crystal; space group; case; expt.; functional; remark; result
Zn₂STe; P3m1; [112̄0] axis strained by +3%, remaining dimensions unchanged; -; MACE-MPA-0 (machine-learned potential); without LO-TO splitting; highest Γ-point phonon frequency 278 cm-1
AcHgO₆I; P312; -1.5% equibiaxial strain in (0001); -; SCAN+rVV10; -; "strain-induced change in total energy 4.772 meV/atom; mean in-plane stress (negative in compression) -3.221 GPa"
Co4N; Pm-3m; +2.4% biaxial strain in the (001) plane; -; SevenNet-l3i5 (machine-learned potential); without LO-TO splitting; highest Γ-point phonon frequency 434 cm-1
Ti₂NbPt; Fm3̄m; -; -; optB86b-vdW; -; ΔHf -0.56 eV atom⁻¹
IrPb; P6₃/mmc; -; volume = 19.21 Å³/atom (diffraction); hybrid DFT (HSE06); -; volume per atom 20.7 Å^3/atom
L12 Mn₃Ge; Pm3̄m; (001) in-plane biaxial strain of +2%, no out-of-plane cell relaxation; -; PET-OMat-S (machine-learned potential); without LO-TO splitting; highest Γ-point phonon frequency 282 cm-1
La₂Ni₃Ga; P6̄m2; -; -; DFT (PBEsol); -; "softest optical mode frequency at q = 0 (negative if unstable) 65.55 cm-1; basal-plane ρe-ph at 300 K 45.86 uOhm cm; 300 K lattice-scattering resistivity along c 74.53 uOhm cm; electron-phonon mass enhancement parameter λ 0.550; electron mean free path λ (300 K) 4.163 nm"
KRbSe; F-43m; -; -; DFT (PBEsol); -; ΔHf -1.06 eV atom⁻¹
SiC; Imm2; (010) in-plane biaxial strain of +2.25%, no out-of-plane cell relaxation; unstrained SiC (3C, F-43m): smallest direct gap = 6.0 eV (298 K); hybrid DFT (HSE06); -; computed lowest direct band-gap energy E_dir 2.568 eV
Sr4N2HCl; R-3m; -; -; r²SCAN+D3(BJ)-ATM; -; ΔHf -1.28 eV atom⁻¹
Pb2MnO3; Immm; -; -; DFT (r2SCAN); not the ground state; softest optical mode frequency at q = 0 (negative if unstable) -109.3 cm-1
MgRh₂In; Fm3̄m; -; -; DFT (PBEsol); doubtful; ⟨vF⟩ 6.880 10⁵ m/s
ZnLa₃O; Pm3̄m; -; -; SCAN; -; volume per atom 25.0 Å^3/atom
MnGaSn; I4mm; +1.5% biaxial strain in the (001) plane, other dimensions held; -; LAK; -; "DOS within ~0.4 eV of EF 0.484 states/eV per atom; largest local spin magnetic moment μ_spin 3.931 Bohr magnetons"
NbOIBr; P1; -; -; r²SCAN+D3(BJ)-ATM; -; conduction-band effective mass 1.02 m_0
SrLa₂O₂F₄; I4/mmm; -; -; r²SCAN+D3(BJ); without LO-TO splitting; highest Γ-point phonon frequency 557 cm-1
In2PAs; R3m; +2% biaxial strain in the (0001) plane; -; GFN1-xTB (tight binding); -; "strain-induced change in total energy 6.608 meV/atom; mean in-plane stress (negative in compression) 1.915 GPa"
Rb₂CdO₂; I4/mmm; -; -; r²SCAN+rVV10; -; computed band gap 1.98 eV
K3LuV2O8; P-3m1; -; volume = 16.07 Å³/atom (293 K, diffraction); PET-MAD-S 1.6+D3(BJ) (machine-learned potential); -; volume per atom 15.6 Å^3/atom
BeZn2SeTe2; P3m1; -; -; DFT (r2SCAN); -; "lattice parameter a 4.116 Å; c-axis length 10.06 Å; crystallographic density Dx 5.331 g/cc; average nearest-neighbor distance 2.437 Å"
TiAgCu; I4mm; on the lattice of ZrAgCu; -; DFT (r2SCAN); -; "DOS within ~0.2 eV of EF 0.479 states/eV per atom; ⟨vF⟩ 3.601 10⁵ m/s; spin polarisation near the Fermi level 37.96 %; largest local spin magnetic moment μ_spin 0.599 Bohr magnetons; ħω_p (directional average) 3.345 eV; Drude plasma frequency for light polarized in the basal plane 3.640 eV"
Li₂RaGeSe₄; I4̄2m; +0.8% equibiaxial strain in (001); -; PET-MAD-S 1.6 (machine-learned potential); -; volume per atom 27.6 Å^3/atom
HfNBr; Pmmn; -; a = 3.561, b = 4.117, c = 8.644 Å (diffraction, on the paper's own axes); r²SCAN+D3(BJ); -; "lattice parameter a 3.559 Å; unit-cell edge length b 4.100 Å; c-axis length 8.673 Å; crystallographic density Dx 7.148 g/cc; average nearest-neighbor distance 2.327 Å; average nearest-neighbor distance around Br (CN = 2) 2.730 Å"
HfVI6; C2/m; +1.5% biaxial strain in the (0001) plane; -; CHGNet 0.3.0+D3(BJ) (machine-learned potential); -; "highest Γ-point phonon frequency of the simulation cell 140.8 cm-1; strain-induced change in total energy 0.935 meV/atom; mean in-plane stress (negative in compression) 0.307 GPa"
AlB₂N₃; Cm; -; -; DFT (LDA); -; volume per atom 8.4 Å^3/atom
CaLa₂AuAl₃Ge₂; Amm2; -; -; DFT (PBEsol); without LO-TO splitting; highest Γ-point phonon frequency 283 cm-1
HfRuCoAl; F-43m; -; -; MACE-MPA-0 (machine-learned potential); -; incompressibility 190 GPa
BaRhZn₂; R3̄m; -; -; hybrid DFT (HSE06); -; volume per atom 23.9 Å^3/atom
MgAgCl3; P-31m; +1.2% biaxial strain in the (11-20) plane; -; DFT (r2SCAN); -; "strain-induced change in total energy 0.790 meV/atom; mean in-plane stress (negative in compression) 0.451 GPa"
Mg₄Te₃Se; Pmm2; -; -; DFT (r2SCAN); -; computed band gap 2.63 eV
Ga4Sb3P; P-43m; -; -; CHGNet 0.3.0 (machine-learned potential); -; softest optical mode frequency at q = 0 (negative if unstable) 47.34 cm-1
Cd₃HgZn₃S₇; R3m; -; -; DFT (PBEsol); -; conduction-band effective mass 0.11 m_0